Simulation summary

compound & space group & system & observed & method & remark & theoretical band gap [eV] \\
\hline
TaLaN$_2$O & Fmmm, orthorhombic & uniaxial strain ε = -3% along [100] & unstrained TaLaN2O (perovskite): optical gap = 2.0 eV (powder, from absorption onset wavelength, diffuse reflectance) & DFT (PBEsol) & - & 0.65 \\
PtTaSi & Pnma, orthorhombic & -0.75% (001) biaxial strain & - & HSE12 & - & 0.00 \\
Pb$_2$CaS$_3$ & I4/mmm, tetragonal & - & - & DFT (LDA) & - & 0.74 \\
half-Heusler PtTiGe & - & +2.4% (110) biaxial strain & - & AM05 & - & 0.64 \\
Mn3Fe2Co & Cm & - & - & BEEF-vdW & - & 0.00 \\
Ge$_2$H$_2$Cl$_4$ & P2$_1$/c, monoclinic & - & - & DFT (r2SCAN) & - & 4.50 \\
Ni$_9$Fe$_2$Co & P4/mmm, tetragonal & keeping the CoPd$_2$Ni$_9$ lattice & - & PBEsol+DMFT & - & 0.00 \\
alpha-MoO3 & Pnma & +0.8% biaxial strain in the (100) plane & unstrained MoO3 (orthorhombic layered, Pnma): band gap = 3.0 eV & DSH & - & 4.03 \\
InScS$_2$ & P6$_3$/mmc, hexagonal & -0.5% (10-10) biaxial strain & - & MGGAC & - & 0.72 \\
Pb4GeSTe4 & I4mm & - & - & HSE12 & - & 0.83 \\
Bi$_2$Sb$_2$STe$_5$ & P2/m, monoclinic & +1.5% biaxial strain parallel to (001), zero out-of-plane strain & - & HSE06+D3 & - & 0.49 \\
CdO & Fm-3m, cubic & -0.8% (001) biaxial strain & unstrained CdO (Fm-3m): optical gap = 2.1 eV (mostly optical gaps, may exceed electronic gap) & hybrid DFT (HSE06) & doubtful & 0.85 \\